DFT results

orthorhombic GeO<sub>2</sub> (Ima2, #46), +1% uniaxial strain along [100] | DFT (r2SCAN) (remark: without LO-TO splitting) | highest optical phonon frequency at Γ: 997 1/cm [experiment: unstrained GeO2 (rutile-type, P42/mnm): highest zone-centre phonon = 873 cm⁻¹ (300 K, micro-Raman spectroscopy)]
cubic PdCuIn<sub>2</sub> (Fm-3m, #225) | DFT-PBEsol (remark: without LO-TO splitting) | highest optical phonon frequency at Γ: 143 1/cm
tetragonal MgZn<sub>4</sub>SSe<sub>4</sub> (I-4m2, #119), +1% uniaxial strain along [001] | SevenNet-l3i5 (machine-learned potential) (remark: without LO-TO splitting) | highest optical phonon frequency at Γ: 318 1/cm
trigonal TaW<sub>2</sub>S<sub>2</sub>Se<sub>4</sub> (P3m1, #156) | r²SCAN+rVV10 (remark: without LO-TO splitting) | highest optical phonon frequency at Γ: 377 1/cm
tetragonal BeZnSn<sub>2</sub>N<sub>4</sub> (I-4, #82) | DFT-PBEsol (remark: without LO-TO splitting) | highest optical phonon frequency at Γ: 642 1/cm
Sr2GaBiO6 (C2/m) | DFT-PBEsol (remark: without LO-TO splitting) | highest optical phonon frequency at Γ: 663 1/cm
rhombohedral MgHg<sub>2</sub>Zn<sub>2</sub>Te<sub>5</sub> (R3m, #160) | PET-OMat-S (machine-learned potential) (remark: without LO-TO splitting) | highest optical phonon frequency at Γ: 261 1/cm
monoclinic Ta<sub>2</sub>W<sub>2</sub>Cu (C2/m, #12), on the lattice of Ta2W2Mo | hybrid DFT (HSE06) (remark: without LO-TO splitting) | highest optical phonon frequency at Γ: 187 1/cm
orthorhombic AgLaY (Cmcm, #63) | DFT-PBEsol (remark: without LO-TO splitting) | highest optical phonon frequency at Γ: 153 1/cm
orthorhombic Mg<sub>3</sub>V<sub>2</sub>O<sub>8</sub> (Cmce, #64), -0.5% biaxial strain in the (001) plane | DFT (r2SCAN) (remark: without LO-TO splitting) | highest optical phonon frequency at Γ: 930 1/cm
ScVO4 (P2/c) | DFT (r2SCAN) (remark: without LO-TO splitting) | highest optical phonon frequency at Γ: 864 1/cm [experiment: ScVO4 (I41/a): highest zone-centre phonon = 826.1 cm⁻¹ (powder, Raman)]
cubic Sc<sub>7</sub>In (Fm-3m, #225) | DFT (r2SCAN) (remark: without LO-TO splitting) | highest optical phonon frequency at Γ: 233 1/cm
rhombohedral Sn<sub>2</sub>GePb<sub>5</sub> (R3m, #160) | DFT (r2SCAN) (remark: without LO-TO splitting) | highest optical phonon frequency at Γ: 179 1/cm
orthorhombic In<sub>2</sub>Al<sub>2</sub>N<sub>3</sub>Sb (Pmm2, #25) | DFT-PBEsol (remark: without LO-TO splitting) | highest optical phonon frequency at Γ: 703 1/cm
monoclinic BeZn<sub>3</sub>Se<sub>4</sub> (Pm, #6), +2.4% biaxial strain in the (010) plane, other dimensions held | DFT-PBEsol (remark: without LO-TO splitting) | highest optical phonon frequency at Γ: 442 1/cm
bismuthinite (Bi<sub>2</sub>S<sub>3</sub>) (Pnma, #62), +1.2% shear strain between [010] and [100] | rVV10 (remark: without LO-TO splitting) | highest optical phonon frequency at Γ: 279 1/cm